DFT results

ReWB<sub>4</sub> (Pmm2, orthorhombic) | r2SCAN | bulk modulus K 331 GPa
MgPbO<sub>3</sub> (R3c, rhombohedral) | HSE06 | volume 12 Å³/atom
OsSbAs (Pmn21) | PBEsol, harmonic | softest optical mode frequency at q = 0 in GGA-PBEsol (negative if unstable) 100 1/cm | PBEsol maximum zone-center phonon frequency without the nonanalytic term 288 1/cm | PBEsol frequency of the softest cell-doubling mode (negative values denote imaginary modes) 63 1/cm | most negative imaginary-mode wavenumber calculated with the PBEsol functional (0 if none) 0 1/cm | highest phonon frequency calculated with PBEsol 296 1/cm | average phonon frequency (PBEsol) 175 1/cm
CaNi2O5 (P-1) | r²SCAN+U | D<sub>calc</sub> 4.44 g/cm3
MoAl<sub>2</sub>F<sub>9</sub> (P-3m1, trigonal) | r²SCAN+U | spin polarisation of the current along its most favourable direction 0.0 % | maximum altermagnetic spin splitting 0.00 eV | mean altermagnetic spin-splitting energy ⟨ΔE⟩ 0.000 eV
CaC<sub>4</sub>O<sub>4</sub> (I4<sub>1</sub>/amd, tetragonal) | r2SCAN | enthalpy of formation -1.2 eV atom⁻¹
Mn3NiZnB4 (Imm2) | r2SCAN | elastic shear modulus 132 GPa | E 322 GPa
PbCu2O2 (C2/c) | HSE06 | calculated min. direct gap 1.67 eV [experiment: band gap 1.7 eV (powder, optical measurement)]
Tl2AgCoF6 (Fm-3m) | r2SCAN | total magnetic moment per atom 0.0 μ_B/atom
Tl<sub>3</sub>Li<sub>3</sub>Br<sub>10</sub> (P-1, triclinic) | HSE06 | calculated band gap 2.5 eV
Sn2Sb2Te5 (P-3m1) | r²SCAN+rVV10 | D<sub>calc</sub> 6.39 g/cm3 | energy relative to competing phases 1 meV per atom | atomization energy per atom 2.98 eV atom⁻¹
Co<sub>2</sub>CeB<sub>2</sub>C (I4/mmm, tetragonal) | r2SCAN | elastic shear modulus 64 GPa | E 175 GPa
wolframite-type ReMnO<sub>4</sub> | r2SCAN | D<sub>calc</sub> 7.57 g/cm3 | energy relative to competing phases 42 meV per atom | atomization energy per atom 5.52 eV atom⁻¹
PdFe (Fd-3m, cubic) | r2SCAN | total magnetic moment per atom 1.7 μ_B/atom [experiment: Fe0.5Pd0.5 (alloy, Fm-3m): saturation moment per atom 1.586 μB]
MnNbBr6 (P-31m) | r²SCAN+U | calculated min. direct gap 0.43 eV
BaNiO2 (Cmcm) | r²SCAN+rVV10 | calculated min. direct gap 0.78 eV